According to DFT (PBEsol), rutile TiO2 (P42/mnm) (-0.5% biaxial strain in the (001) plane) has a lowest optical phonon at the zone centre (negative if imaginary) of 78.96 cm⁻¹.
At the r2SCAN meta-GGA level, GePt$_{2}$SiTi$_{2}$ (P-4m2, #115) (-3.6% [100] uniaxial strain, lateral dimensions fixed) shows a lowest optical phonon at the zone centre (negative if imaginary) of 117.2 cm⁻¹.
At the DFT (PBE) level, HSeY (P-6m2, #187) (+1.5% (0001) biaxial strain) shows a lowest optical phonon at the zone centre (negative if imaginary) of 173.8 cm⁻¹, a mean electronic relative permittivity of 8.767 and a long-wavelength refractive index (mean over directions) of 2.961.
At the GFN1-xTB (tight binding) level, a sheet of MoWS4 (+3% biaxial strain in its plane) shows a lowest optical phonon at the zone centre (negative if imaginary) of 108.9 cm⁻¹.
At the PET-OMat-S (machine-learned potential) level, CuAu-type Ga$_{0.5}$In$_{0.5}$As (-1% (001) biaxial strain) shows a lowest optical phonon at the zone centre (negative if imaginary) of 51.34 cm⁻¹.
According to PET-OMat-S (machine-learned potential), strontium platinum arsenide (SrPtAs) (P6$_{3}$/mmc, #194) has a lowest optical phonon at the zone centre (negative if imaginary) of 48.13 cm⁻¹.
According to MACE-MPA-0+D3(BJ) (machine-learned potential), CsLuS2O8 (C2/m) has a lowest optical phonon at the zone centre (negative if imaginary) of -68.48 cm⁻¹.
According to MACE-MPA-0 (machine-learned potential), a 2D sheet of ReSSe has a lowest optical phonon at the zone centre (negative if imaginary) of 99.40 cm⁻¹.
Experimentally, SiC (phase not stated) has an electronic permittivity of 6.6. At the DFT (PBEsol) level, 8H-silicon carbide (P6$_{3}$mc, #186) shows a lowest optical phonon at the zone centre (negative if imaginary) of 109.3 cm⁻¹ and a mean electronic relative permittivity of 7.165.
According to DFT (PBEsol), intermetallic MoRh (R-3m, #166) has a lowest optical phonon at the zone centre (negative if imaginary) of 117.2 cm⁻¹.
According to DFT-LDA, Ge3C (P3m1) has a lowest optical phonon at the zone centre (negative if imaginary) of 72.93 cm⁻¹.
At the PW91 level, AsCd$_{2}$Cl (P3m1, #156) (+2% [0001] uniaxial strain, lateral dimensions fixed) shows a lowest optical phonon at the zone centre (negative if imaginary) of 34.86 cm⁻¹.
At the DFT (PBEsol) level, Mo2RuCo (P4/mmm) (on the lattice of Ta2RuCo) shows a lowest optical phonon at the zone centre (negative if imaginary) of -95.37 cm⁻¹.
At the SevenNet-0 (machine-learned potential) level, TaMoW2 (P2/m) shows a lowest optical phonon at the zone centre (negative if imaginary) of 74.83 cm⁻¹.
According to DFT (PBE), CuAu-ordered Ga$_{0.5}$Al$_{0.5}$N (+1% (001) biaxial strain) has a lowest optical phonon at the zone centre (negative if imaginary) of 252.6 cm⁻¹.
In the lab, unstrained AlN (P63mc) shows an electronic permittivity of 4.6 and a refractive index of 2.15 (infrared). At the DFT (PBE) level, layered hexagonal aluminum nitride (uniaxially strained by -1.2% along [0001]) shows a lowest optical phonon at the zone centre (negative if imaginary) of 281.9 cm⁻¹, a mean electronic relative permittivity of 4.647 and a long-wavelength refractive index (mean over directions) of 2.156.
At the PET-OMat-S (machine-learned potential) level, a 2D sheet of tin selenide shows a lowest optical phonon at the zone centre (negative if imaginary) of 47.49 cm⁻¹.
According to PBE+D3(BJ), Sn3S2Se4 (R3) (at 1.5 GPa) has a lowest optical phonon at the zone centre (negative if imaginary) of 61.19 cm⁻¹.
At the r2SCAN+rVV10 level, AgCuPdIn (F-43m) shows a lowest optical phonon at the zone centre (negative if imaginary) of 121.0 cm⁻¹.
At the DFT (PBEsol) level, Si2CGe (P-4m2) shows a lowest optical phonon at the zone centre (negative if imaginary) of 138.7 cm⁻¹.
According to PET-OMat-S (machine-learned potential), intermetallic Li$_{3}$LaBi$_{2}$ (P-3m1, #164) (-2% (0001) biaxial strain) has a lowest optical phonon at the zone centre (negative if imaginary) of 62.94 cm⁻¹.
At the MACE-MPA-0 (machine-learned potential) level, lanthanum iron silicide (LaFeSi) (P4/nmm, #129) shows a lowest optical phonon at the zone centre (negative if imaginary) of 83.50 cm⁻¹.
According to SevenNet-l3i5 (machine-learned potential), Cs4GaNbBr12 (R-3m) has a lowest optical phonon at the zone centre (negative if imaginary) of 14.21 cm⁻¹.
At the Stillinger-Weber (force field) level, HgZn4S5 (R3m) shows a lowest optical phonon at the zone centre (negative if imaginary) of 38.09 cm⁻¹.
Experiment gives unstrained Si3N4 (P63/m) an electronic permittivity of 4. According to DFT (PBEsol), beta-silicon nitride (P6$_{3}$/m, #176) (+0.8% (11-20) biaxial strain) has a lowest optical phonon at the zone centre (negative if imaginary) of 172.5 cm⁻¹ and a mean electronic relative permittivity of 4.334.
At the PET-OMat-S (machine-learned potential) level, intermetallic TaTiRu$_{3}$Co$_{3}$ (P4mm, #99) shows a lowest optical phonon at the zone centre (negative if imaginary) of 114.4 cm⁻¹.
According to PET-OMat-S (machine-learned potential), a 2D sheet of tin(II) iodide has a lowest optical phonon at the zone centre (negative if imaginary) of 55.04 cm⁻¹.
According to GFN1-xTB (tight binding), ordered Ge$_{0.375}$Si$_{0.625}$ (Cm, #8) (uniaxially strained by +0.75% along [100]) has a lowest optical phonon at the zone centre (negative if imaginary) of 69.97 cm⁻¹.
According to PET-OMat-S+D3(BJ) (machine-learned potential), Al$_{4}$SSe$_{2}$Te (P3m1, #156) has a lowest optical phonon at the zone centre (negative if imaginary) of 12.82 cm⁻¹.
According to rigid-ion Morse (force field), ordered Sn$_{0.5}$Si$_{0.5}$O$_{2}$ (Cmmm, #65) (+2.25% shear deformation between [100] and [010]) has a lowest optical phonon at the zone centre (negative if imaginary) of -217.2 cm⁻¹.
According to MACE-MPA-0 (machine-learned potential), BGaP$_{2}$ (R3m, #160) (uniaxially strained by +1% along [0001]) has a lowest optical phonon at the zone centre (negative if imaginary) of 119.3 cm⁻¹.
At the PET-OMat-S (machine-learned potential) level, intermetallic CoPtPdMn (Pmmm, #47) (remark: not the ground state) shows a lowest optical phonon at the zone centre (negative if imaginary) of 111.1 cm⁻¹.